Calculated properties

We ran r²SCAN on Fe3Co3Ge2 (space group P-4m2) and found that its largest atomic moment is 2.94 μB, its magnetisation is 1.43 T, its size of the spin polarisation at Fermi level is 30 % and its lead of parallel spins over the best other order is 217 meV per magnetic atom.

We ran r²SCAN on rhombohedral Na<sub>2</sub>Fe(CO<sub>3</sub>)<sub>2</sub> (space group R-3, #148) and found that its magnetic moment is 0.00 μB per atom.

When monoclinic MoAs<sub>2</sub> (space group C2/m, #12) is calculated with r²SCAN, the density is 8.02 g/cm³, the energy above competing phases is -18 meV/atom, the cohesive energy is 4.06 eV/atom and the states at Fermi level is 0.32 per eV per atom.

When Ba3Ti2Tc2O11 (space group Pm) is calculated with r²SCAN+U, the largest atomic moment is 1.13 μB, the magnetisation is 0.00 T and the lead of parallel spins over the best other order is -249 meV per magnetic atom.

When U2MoOsC4 (space group Pmn21) is calculated with r²SCAN, the density is 13.46 g/cm³, the energy above competing phases is 67 meV/atom, the cohesive energy is 7.11 eV/atom and the states at Fermi level is 0.63 per eV per atom.

We ran r²SCAN on monoclinic Os<sub>4</sub>Al<sub>13</sub> (space group C2/m, #12) and found that its magnetic moment is 0.00 μB per atom.

We ran r²SCAN+U on monoclinic MnVF<sub>5</sub> (space group C2/c, #15) and found that its volume is 13.1 Å³ per atom.

When CsCl-type TiBe is calculated with PBE, the volume is 12.6 Å³ per atom.

We ran r²SCAN on β-NaFeO2-type MgSnN<sub>2</sub> and found that its formation energy is -0.50 eV per atom.

We ran r²SCAN+U on tetragonal BeMnCl<sub>4</sub> (space group I-4, #82) and found that its magnetic moment is 0.00 μB per atom.

When tetragonal LaAu<sub>2</sub>ZnSi (space group I4mm, #107) is calculated with r²SCAN, the formation energy is -0.66 eV per atom.

When CsRbInGa2 (space group I4/mmm) is calculated with r²SCAN, the bulk modulus is 18 GPa.

When orthorhombic Sr<sub>6</sub>Mn<sub>3</sub>O<sub>11</sub> (space group Immm, #71) is calculated with r²SCAN+U, the volume is 13.7 Å³ per atom.

We ran r²SCAN+U on BeV2O4 (space group I41/a) and found that its largest atomic moment is 1.43 μB, its magnetisation is 0.00 T and its lead of parallel spins over the best other order is -120 meV per magnetic atom.

We ran PBE on orthorhombic P<sub>3</sub>N<sub>5</sub> (space group Imm2, #44) and found that its density is 3.28 g/cm³, its energy above competing phases is 203 meV/atom and its cohesive energy is 4.66 eV/atom. Experiment gives P3N5 (Imm2) a density of 3.65 g/cm³ (γ).

We ran r²SCAN on orthorhombic HfAuAl (space group Pnma, #62) and found that its density is 12.39 g/cm³, its energy above competing phases is 28 meV/atom, its cohesive energy is 5.05 eV/atom and its states at Fermi level is 0.42 per eV per atom.

When monoclinic C<sub>2</sub>H<sub>9</sub>N<sub>5</sub>Cl<sub>2</sub> (space group P2<sub>1</sub>/c, #14) is calculated with r²SCAN+rVV10, the density is 1.68 g/cm³, the energy above competing phases is 47 meV/atom and the cohesive energy is 3.96 eV/atom.

We ran r²SCAN+rVV10 on triclinic SrCrSi<sub>2</sub>O<sub>6</sub> (space group P-1, #2) and found that its largest atomic moment is 2.77 μB, its magnetisation is 0.00 T and its lead of parallel spins over the best other order is -251 meV per magnetic atom.

We ran r²SCAN+rVV10 on orthorhombic Cu<sub>2</sub>GeTe<sub>3</sub> (space group Imm2, #44) and found that its magnetic moment is 0.00 μB per atom.

When antiperovskite Sc<sub>3</sub>PbB is calculated with r²SCAN, the volume is 20.4 Å³ per atom. Experimentally, it has a volume of 19.75 Å³/atom (diffraction).

We ran r²SCAN+rVV10 on tetragonal RbTi<sub>2</sub>HTe<sub>2</sub> (space group P4/mmm, #123) and found that its formation energy is -0.90 eV per atom.

When rhombohedral ScAl<sub>4</sub>CON<sub>3</sub> (space group R3m, #160) is calculated with r²SCAN, the formation energy is -1.74 eV per atom.

When cubic La<sub>2</sub>MgMnO<sub>6</sub> (space group Fm-3m, #225) is calculated with r²SCAN+U, the density is 6.54 g/cm³ and the energy above competing phases is 28 meV/atom.

When EuAu5 (space group P6/mmm) is calculated with r²SCAN+U, with Eu²⁺ and U = 5 eV, the band gap with the 4f electrons by r2SCAN+U is 0.00 eV.